CoPd2Ni (#123)
functional: EAM (force field)
remark: without LO-TO splitting
highest phonon wavenumber at q = 0 (without LO–TO splitting): 257 cm-1

Li3LaSb2 (P-3m1)
functional: LDA
volume: 22 Å3/atom

Hf2Au3Cu (#99)
functional: r2SCAN
cell parameter a: 3.491 Å
length of lattice vector c: 8.646 Å
density: 15.94 g/cm³
mean distance to the closest neighbouring atom: 2.796 Å

KRb3In4Pb2Sn2 (#107)
functional: HSE06
formation energy from the elements: -0.2 eV per atom

Sr2Ca4TeSe5 (#5), +1.12% shear strain between [100] and [010]
functional: r2SCAN
calculated bandgap energy: 2.4 eV

ScIrGa2 (#63)
functional: HSE06
remark: without LO-TO splitting
highest phonon wavenumber at q = 0 (without LO–TO splitting): 228 cm-1

Mg2Cd2SSe3 (#156), +2% biaxial strain in the (11-20) plane, other dimensions held
functional: WC
strain energy: 6.678 meV per atom
direction-averaged in-plane stress σ_ip (positive for tension): 2.137 GPa

HfNb2C2 (R-3m)
functional: HSE06
remark: doubtful: it includes the strain energy of another functional's geometry
formation energy from the elements: -0.8 eV per atom

HfRh2Ga (I4/mmm)
functional: PBEsol
basal-plane resistivity scaling figure of merit (ρ_0λ): 90.22 10⁻¹⁶ Ω m²
ρλ product along [001]: 5.775 10⁻¹⁶ Ω m²
isotropic Poisson ratio (VRH): 0.336
polycrystalline longitudinal elastic wave velocity v_l: 4.994 km/s
isotropic aggregate V_S: 2.485 km/s
Debye temperature from elastic wave velocities: 336.1 K

CsLiPdO2 (#12)
functional: PBEsol
formation energy from the elements: -1.1 eV per atom

Cd3AlB8 (#191)
functional: r2SCAN
formation energy from the elements: 0.3 eV per atom

LaSeF (R-3m), on the lattice of LaSF
functional: HSE06
calculated bandgap energy: 3.2 eV
experiment: unstrained LaSeF (P4/nmm): band gap = 2.2 eV

orthorhombic SrZrO3 (#62), +2% biaxial strain in the (001) plane
functional: PBEsol
static ε_r: 45
experiment: unstrained SrZrO3 (Pnma): static permittivity = 30 (ceramic, at 11 GHz)

In2AgZn (#99)
functional: r2SCAN+SOC
remark: doubtful
average electron speed at the Fermi level: 11.05 10⁵ m/s

Sc3Y2GaN6 (#187)
functional: SCAN
remark: doubtful: it includes the strain energy of another functional's geometry
formation energy from the elements: -1.7 eV per atom

Nb2VMo (#225)
functional: HSE06
volume: 16 Å3/atom

LaPdPt4 (#65), on the lattice of LaPdNi4
functional: PBEsol
DOS within ~0.2 eV of E_F: 0.605 states/eV per atom

BaBeSiO4 (Cm)
functional: r2SCAN
softest optical mode frequency at q = 0 (negative if unstable): 59.52 cm-1
average high-frequency dielectric constant: 2.824
isotropically averaged refractive index n(λ → ∞): 1.680

Sr2Zn4AlGaGe2 (#38)
functional: r2SCAN
volume: 20 Å3/atom

ZrSi2 (Cmcm), -3% uniaxial strain along [100]
functional: r2SCAN
volume: 17 Å3/atom
experiment: unstrained ZrSi2 (Cmcm): volume = 16.79 Å³/atom (diffraction)

ordered Ge0.625Si0.375 (#6)
functional: r2SCAN+rVV10
calculated bandgap energy: 0.4 eV

Mn2Fe2PdPt (#10), on the lattice of Mn2Fe2PdNi
functional: PBEsol
remark: doubtful
total magnetic moment per atom: 0.1 Bohr magnetons per atom

LaYSeP (#160)
functional: r2SCAN
room-temperature resistivity: 20 μΩ cm

YTa2Ge2 (#139)
functional: MACE-MPA-0 (machine-learned potential)
volume: 20 Å3/atom